{"formula": "trigonal In4Ga2As3Sb3", "sg": "P3m1", "case": "uniaxial [1-100] strain of +0.5%", "xc": "r²SCAN", "volume [Å3/atom]": 30.0}
{"formula": "monoclinic Ba2SrAl2As4", "sg": "C2/m", "xc": "r²SCAN", "volume [Å3/atom]": 28.4}
{"formula": "calcite CaCO3", "sg": "R-3c", "case": "under 2.5 GPa", "xc": "GGA-PBEsol", "volume [Å3/atom]": 11.8, "experiment": "CaCO3 (R-3c) at ambient pressure: volume 12.25 Å³/atom (diffraction)"}
{"formula": "tetragonal ordered GeS0.4Se0.6", "sg": "I4/mmm", "xc": "CAM-B3LYP+SOC", "remark": "doubtful: this method may have relaxed the cell to another structure than the given one", "volume [Å3/atom]": 24.3}